crystal, symmetry, system, functional, remark, result, experimental value
GeHfO4, P-6m2, -, LAK, doubtful, harmonic average of the effective mass of holes over crystal directions 2.788 m₀, -
Al2 Rh1, Fm-3m, -, DFT-r2SCAN, -, minimum optical phonon frequency ω_min at the Γ point (imaginary modes negative) 253.2 cm⁻¹, -
Hf1 Hg2 Mg1 Se4, P-3m1, -, DFT-PBEsol, -, average volume per atom 25.8 Å³ per atom, -
corundum-type In2O3, R-3c, -1.6% biaxial strain in the (0001) plane, DFT-PBEsol, -, minimum optical phonon frequency ω_min at the Γ point (imaginary modes negative) 123.2 cm⁻¹, -
ordered Hf0.5Zr0.5Mo2, F-43m, P = 10 GPa, DFT-PBEsol, -, minimum optical phonon frequency ω_min at the Γ point (imaginary modes negative) 149.2 cm⁻¹, -
tetragonal WO3, P4/ncc, "(001) biaxial strain, ε = +3.6%", GLLB-SC, doubtful, average electron effective mass 0.38 m₀, "unstrained WO3 (P21/c): electron mass = 0.9 m_e (298 K, approximate value)"
calcite-type GaBO3, -, -, MACE-MPA-0 (machine-learned potential), -, average volume per atom 9.0 Å³ per atom, "volume = 8.53 Å³/atom (100 K, diffraction)"
AlB3N3P, P3m1, at 1 GPa, PBE+D3(BJ), -, lattice constant a 2.566 angstrom; unit-cell edge length c 11.50 angstrom; ρ 3.353 g/cm^3; average nearest-neighbour interatomic distance 1.673 angstrom; smallest first-neighbour distance of boron 1.559 angstrom; longest B bond length in the first coordination shell 1.609 angstrom, -
Co3 Si8 W1, Cmmm, -, PET-OMat-S (machine-learned potential), -, enthalpy of formation -0.22 eV/atom, -
CaZn3O4, Amm2, -1% biaxial strain in the (010) plane, MACE-MPA-0+D3(BJ) (machine-learned potential), -, average volume per atom 13.8 Å³ per atom, -
Li2Fe3BiO8, R-3m, -, PBE+U, -, average volume per atom 11.8 Å³ per atom, -
wurtzite InSb, P63mc, -, B3LYP, "doubtful: the run may have ended in a false, metastable or unconverged electronic or spin state", calculated bandgap energy 0.00 eV, "InSb (sphalerite, F-43m): band gap = 0.17 eV (300 K, direct)"
Ge4 Ta1 V1, Pmc21, -, rSCAN, -, enthalpy of formation -0.12 eV/atom, -
Ni4 Pt1, R-3m, "(0001) biaxial strain, ε = -1%", DFT-PBE, -, average volume per atom 12.0 Å³ per atom, -
As1 Ga2 In2 P2 Sb1, Pm, "Pm ordering, 62% unlike pairs", PET-MAD-S 1.6 (machine-learned potential), -, average volume per atom 25.6 Å³ per atom, -
A15 Nb3Sb, -, "(001) biaxial strain, ε = +0.8%", DFT-PBEsol, -, ρ 9.175 g/cm^3; average nearest-neighbour interatomic distance 2.696 angstrom; smallest first-neighbour distance of niobium 2.603 angstrom; longest Nb bond length in the first coordination shell 3.226 angstrom; lattice strain perpendicular to the (001) planes -0.549 %, "unstrained Nb3Sb (β-W, Pm-3n): density = 9.126 g/cm³"
MnCo3Ni, R3m, at 4 GPa, DFT-PBEsol, -, average volume per atom 10.1 Å³ per atom, -
Nb1 O6 Pb1 Sr2, Fm-3m, -, DFT-PBEsol, -, average volume per atom 14.9 Å³ per atom, -
Bi1 Na3 Se3, P213, -, PET-OMAD-S (machine-learned potential), -, aggregate compressional wave velocity V_P 2.805 km/s; transverse sound velocity v_t of the polycrystalline aggregate 1.589 km/s; Debye temperature Θ_D from the average sound velocity 180.4 K, -
baddeleyite-type TaNO, -, -2.4% strain applied along the [001] axis, CHGNet 0.3.0 (machine-learned potential), -, strain energy 4.238 meV/atom; uniaxial stress σ (positive in tension) -4.744 GPa, -
Cr2 Fe1 Se4, Fd-3m, at the lattice parameters of FeCr2S4, DFT-r2SCAN, -, average nearest-neighbour interatomic distance 2.313 angstrom; avg. NN distance at the Se site (4 neighbors) 2.386 angstrom, -
ordered Ta0.25Nb0.75O2, C2/m, P = 15 GPa, DFT-PBEsol, -, average volume per atom 10.9 Å³ per atom, -
Mn1 Zn3, Pm-3m, -, RPBE, -, magnetic moment per atom 0.49 μB/atom, -
Bi3 Co2 Pb1, Pnnm, -, DFT-PBE, -, "calculated lowest unoccupied minus highest occupied band energy on the Brillouin-zone sampling grid (can exceed the band gap, 0 if smaller than 0.1 eV) 0.00 eV", -